We ran LDA on Fe$_3$Ge (space group Pm$\bar{3}$m) (-1.6% biaxial strain in the (001) plane) and found that its DOS near E$_F$ (about ±0.2 eV) is 0.946 states/eV per atom, its average band velocity magnitude at E$_F$ is 2.043 10⁵ m/s, its near-E$_F$ spin polarization is -66.58 % and its maximum atom-resolved spin moment is 2.141 μB. Experimentally, unstrained Fe3Ge (Pm-3m) has an ordered moment of 2.2 μB (for Fe, by magnetisation measurements).